ZnCdSe₂ (space group P3m1, trigonal), under biaxial strain of +3.6% in the (0001) plane, other dimensions fixed; GGA-PBE; calculated smallest valence-to-conduction band gap at the same k-point 0.556 eV; vs observed: unstrained ZnCdSe2 (alloy, F-43m): band gap = 2.1 eV (experimental value quoted from Adachi's 2009 compilation)
wurtzite GeC (space group P63mc), started as wurtzite; HSEsol; calculated smallest valence-to-conduction band gap at the same k-point 3.965 eV
tin monocarbide (space group P6̄m2, hexagonal); r²SCAN; calculated smallest valence-to-conduction band gap at the same k-point 1.150 eV
ScGaN2 (space group P3m1), +3% biaxial strain in the (11-20) plane; LDA; calculated smallest valence-to-conduction band gap at the same k-point 1.825 eV
In₂SeS (space group R3m, rhombohedral), ε_biax = +1.5% in the (0001) plane; PBE+D3(BJ); calculated smallest valence-to-conduction band gap at the same k-point 0.217 eV
In₆Se₅S, two-dimensional crystal, uniaxial strain εxx = +2%, x ∥ shortest lattice vector; HSE; calculated smallest valence-to-conduction band gap at the same k-point 2.274 eV
alpha-beryllium dichloride; r2SCAN+D3(BJ); calculated smallest valence-to-conduction band gap at the same k-point 7.323 eV
GeBi4Te7 (space group P-3m1); vdW-DF-cx; calculated smallest valence-to-conduction band gap at the same k-point 0.412 eV; vs observed: band gap = 0.22 eV (0 K, intrinsic conductivity against temperature)
KLiAgI₃ (space group Pmm2, orthorhombic); HSE06@PBE; calculated smallest valence-to-conduction band gap at the same k-point 3.667 eV
BaPbZr₂O₆ (space group Amm2, orthorhombic), under biaxial strain of +4.5% in the (001) plane, other dimensions fixed; AM05; calculated smallest valence-to-conduction band gap at the same k-point 3.446 eV
Mg₂SSe (space group P4̄m2, tetragonal); PBE0; calculated smallest valence-to-conduction band gap at the same k-point 4.519 eV
2H-copper aluminum dioxide; HSE; calculated smallest valence-to-conduction band gap at the same k-point 3.945 eV
forsterite (dimagnesium silicate) (space group Pnma, orthorhombic), at p = 3 GPa; r²SCAN; calculated smallest valence-to-conduction band gap at the same k-point 5.725 eV; vs observed: Mg2SiO4 (forsterite, Pnma) at ambient pressure: band gap = 7.8 eV
B20 RuGe, ε_biax = +1% in the (111) plane; HSE (remark: doubtful: the step to a band edge, which was taken from another method's bands, may not hold here); calculated smallest valence-to-conduction band gap at the same k-point 0.680 eV; vs observed: unstrained RuGe (B20 cubic, P213): band gap = 0.15 eV (ceramic, electrical resistivity)
WMoO₆ (space group P2₁, monoclinic); PBE0@PBE; calculated smallest valence-to-conduction band gap at the same k-point 3.630 eV
Al₂B₃N₄P (space group Imm2, orthorhombic); PBE+D3; calculated smallest valence-to-conduction band gap at the same k-point 1.079 eV